* YRh4B4 in P42/nmc: DFT-r2SCAN bulk modulus 243 GPa
* Cs2Na2HgSe2 in P3m1, #156: DFT-r2SCAN density 3.93 g/cm³, energy above competing phases 155 meV/atom, cohesive energy 2.27 eV/atom
* ScRuSb in F-43m, #216: r2SCAN with the coupling to phonons Sommerfeld coefficient γ in r2SCAN 23.43 mJ/(mol K²)
* Y3Au3Sb4 in I-43d, #220: a learned potential, quasi-harmonic to first order, on a structure that the potential relaxed and DFT didn't mean linear thermal expansion at 300 K by a learned potential 11.3 10⁻⁶/K, mean linear thermal expansion from 300 to 1000 K by a learned potential 11.5 10⁻⁶/K, mean Grüneisen parameter at 300 K by a learned potential 1.88, thermal pressure coefficient at 300 K by a learned potential 3.22 MPa/K, thermal expansion along a at 300 K by a learned potential 11.3 10⁻⁶/K, thermal expansion along b at 300 K by a learned potential 11.3 10⁻⁶/K
* MgNiB in Pnma, #62: DFT-r2SCAN width of the hyperbolic range of photon energy 0.00 eV, chroma C* 13, lightness L* 81, redness a* -3, yellowness b* 13, least plasma energy over polarisations 2.87 eV
* K2YScO4 in C2/m: DFT-r2SCAN static dielectric constant 17.0
* RaAg2Tl in Cmcm, #63: PET-MAD, harmonic, on a structure that the potential relaxed and DFT didn't lowest optical phonon at Γ (negative if imaginary) by a learned potential -25 cm⁻¹, highest phonon at Γ without the LO shift by a learned potential 131 cm⁻¹, lowest phonon among the waves that double the cell (negative if imaginary) by a learned potential -27 cm⁻¹, most imaginary phonon (negative, or 0 if there is none) by a learned potential -27 cm⁻¹, top of the phonon spectrum by a learned potential 131 cm⁻¹
* Se6Br2 in C2, #5: r2SCAN+rVV10 formation energy -0.02 eV per atom
* YNi2Ge2 in I4/mmm: DFT-r2SCAN volume 15.9 Å³ per atom
* dipotassium telluride (K2Te) in P-62m, #189: r2SCAN+rVV10 volume 39.9 Å³ per atom; vs experiment: K2Te (Fm-3m): volume = 45.15 Å³/atom (diffraction)
* Ni2TiIn in Fm-3m, #225: DFT-r2SCAN formation energy -0.37 eV per atom; vs experiment: formation enthalpy = -114 kJ/mol (298 K, direct reaction calorimetry)
* BaNbO2N in P4mm, #99: DFT-PBEsol volume 14.2 Å³ per atom
* Th2SbTe5 in Amm2, wavelength: 800, thickness: 10: DFT-PBEsol least plasma energy over polarisations 0.41 eV, ratio of the second-greatest to the greatest of the three principal plasma energies 0.95, reflectance at 800 nm 51 %, plasmonic quality −ε1/ε2 at 800 nm 0.00, lightness L* 73, redness a* -2
* MgRh6P4 in P-6m2, #187: DFT-PBEsol coherence length without defects 384 nm, product of λ and the phonons' mean square energy 232 meV², London penetration depth without defects 92 nm, logarithmic mean energy of the phonons that couple 17.4 meV
* Rh2O3(II)-type diindium trioxide: DFT-r2SCAN magnetic moment 0.00 μB per atom
* bromine(III) fluoride (BrF3) in P212121, #19: r2SCAN+D4 theoretical band gap 3.43 eV